Simulation summary

We ran PET-OMat-S (machine-learned potential) on C15 Laves phase BaPd2 and found that its volume is 22.3 Å³/atom.

When LaAgTi2O6 (#123) is calculated with GGA-PBEsol, the volume is 11.6 Å³/atom.

We ran PET-OMat-S (machine-learned potential) on SnGe15 (P3m1) and found that its volume is 24.7 Å³/atom.

We ran DFT-LDA on RbInZr2O6 (I-42m) and found that its volume is 12.9 Å³/atom.

When MgZnH3F (Amm2) is calculated with r²SCAN, the volume is 9.8 Å³/atom.

When Ge (I4/mmm) (started as I4/mmm) is calculated with r²SCAN, the volume is 18.9 Å³/atom. Measurements on Ge (Fd-3m) find a volume of 22.64 Å³/atom (298 K, diffraction).

We ran r²SCAN on Mo2CB (#166) and found that its volume is 10.8 Å³/atom.

We ran MACE-MPA-0 (machine-learned potential) on VMn3O8 (#47) ((010) in-plane biaxial strain of +1%) and found that its volume is 10.2 Å³/atom.

When CoNi3Si8 (Pm-3m) (-0.75% biaxial strain in the (001) plane) is calculated with MACE-MPA-0 (machine-learned potential), the volume is 13.2 Å³/atom.

We ran MACE-MPA-0 (machine-learned potential) on Hf4Ni7Ge6 (#229) and found that its volume is 14.5 Å³/atom.

When BaSrRu2O6 (#38) (uniaxially strained by +0.8% along [100]) is calculated with SevenNet-l3i5 (machine-learned potential), the volume is 13.2 Å³/atom.

We ran GGA-PBE on MgZn5S5Te (#156) and found that its volume is 22.1 Å³/atom.

We ran GFN1-xTB (tight binding) on ordered Ge0.125Si0.875 (#160) and found that its volume is 22.2 Å³/atom.

When Sn3ZnS4 (#156) is calculated with DFT-LDA, the volume is 26.7 Å³/atom.

We ran GGA-PBEsol on SrBa2F6 (#164) and found that its volume is 18.1 Å³/atom.

We ran CHGNet 0.3.0 (machine-learned potential) on SrCaC2O6 (#26) ((001) in-plane biaxial strain of +2.25%) and found that its volume is 13.1 Å³/atom. Experiment gives unstrained SrCaC2O6 (Pmc21) a volume of 12.24 Å³/atom (diffraction).